Simulation summary

Within optB88-vdW, LiAgGa2S4 (space group I-4) is found to have a ΔHf of -0.91 eV/atom. Within r2SCAN, BaCaRh6Ge4 (space group P6/mmm) is found to have a ΔHf of -0.71 eV/atom. Ag2SiTe3 (space group Imm2) was studied in PBEsol, where its ΔHf equals -0.01 eV/atom. Ba3Au2In7 (space group R-3m) was studied in r2SCAN+SOC (remark: doubtful: it includes the strain energy of another functional's geometry), where its ΔHf equals -0.56 eV/atom. Within BEEF-vdW, Mo2NbVSe8 (space group Pmm2) is found to have a ΔHf of -0.67 eV/atom. C54 RuAl2 was studied in HSE06, where its ΔHf equals -0.89 eV/atom. Within SCAN, Nb2V3Al (space group R-3m) (remark: doubtful: it includes the strain energy of another functional's geometry) is found to have a ΔHf of -0.16 eV/atom. Within HSE06, Al5NAs4 (space group Cm) is found to have a ΔHf of -0.63 eV/atom. Sc2GaF9 (space group P-3m1) was studied in PBEsol, where its ΔHf equals -3.53 eV/atom. Ru4IrCo5 (space group P3m1) was studied in LDA (remark: doubtful: it includes the strain energy of another functional's geometry), where its ΔHf equals 0.11 eV/atom. L12 DyAl3 was studied in r2SCAN, where its ΔHf equals -0.42 eV/atom. Within optPBE-vdW, BaYZn2Ge2 (space group P-3m1) (remark: doubtful: it includes the strain energy of another functional's geometry) is found to have a ΔHf of -0.59 eV/atom. Within HSE06, AgCuIn2Bi2 (space group F222) (remark: doubtful: it includes the strain energy of another functional's geometry) is found to have a ΔHf of 0.06 eV/atom. Within PBEsol+D3(BJ), ordered In0.75Al0.25Sb (space group Amm2) (remark: doubtful: it includes the strain energy of another functional's geometry) is found to have a ΔHf of 0.02 eV/atom. ErIr2Si2 (space group I4/mmm) was studied in MACE-MPA-0 (machine-learned potential), where its ΔHf equals -1.08 eV/atom. Within HSE06, FeCoPd2 (space group I4/mmm) (remark: doubtful: it includes the strain energy of another functional's geometry) is found to have a ΔHf of -0.35 eV/atom. Cs2InBr4Cl (space group I4mm) was studied in PBEsol, where its ΔHf equals -1.53 eV/atom. Within PBEsol, wurtzite-stannite Cu2ZnSnS4 is found to have a ΔHf of -0.48 eV/atom. Experiment gives Cu2ZnSnS4 (I-4) a formation enthalpy of -467.6 kJ/mol. ordered Pd4Se0.5S0.5 (space group P-4) was studied in r2SCAN, where its ΔHf equals -0.20 eV/atom. Hf4Se (space group I-42d) was studied in HSE06 (remark: doubtful: it includes the strain energy of another functional's geometry), where its ΔHf equals -0.49 eV/atom. Pd2Cu7AlSn2 (space group Imm2) was studied in PET-OMat-S (machine-learned potential), where its ΔHf equals -0.19 eV/atom. Within PBEsol, Pd5SnAs2 (space group Immm) is found to have a ΔHf of -0.40 eV/atom. BaSrCa2Cu2N2 (space group Amm2) was studied in vdW-DF3-opt1, where its ΔHf equals -0.56 eV/atom. Cd2HgSeTe2 (space group Cmc21) was studied in PET-OMat-S (machine-learned potential), where its ΔHf equals -0.39 eV/atom. Within r2SCAN+SOC, Ti6Pt7Al16 (space group Fm-3m) is found to have a ΔHf of -0.88 eV/atom. BaCu2Te2 (space group Pnma) was studied in PBEsol, where its ΔHf equals -0.71 eV/atom. Within PET-OMAD-S+D3(BJ) (machine-learned potential), Hg5Se3Te2 (space group Imm2) is found to have a ΔHf of -0.09 eV/atom. Within PBEsol+D3, BeCdSnPbAs4 (space group I-4) (remark: doubtful: it includes the strain energy of another functional's geometry) is found to have a ΔHf of -0.04 eV/atom. Pb5SnTe6 (space group C2/m) was studied in HSE06 (remark: doubtful: it includes the strain energy of another functional's geometry), where its ΔHf equals -0.44 eV/atom. Within r2SCAN+rVV10, Tl2HgSiSe4 (space group I-42m) (remark: doubtful: it includes the strain energy of another functional's geometry) is found to have a ΔHf of -0.47 eV/atom. Within MS2, TiCr2O6 (space group P-31m) (remark: doubtful: it includes the strain energy of another functional's geometry) is found to have a ΔHf of -2.42 eV/atom. Within r2SCAN, Yb2Sb4O8BrCl (space group I4/mmm) is found to have a ΔHf of -1.99 eV/atom.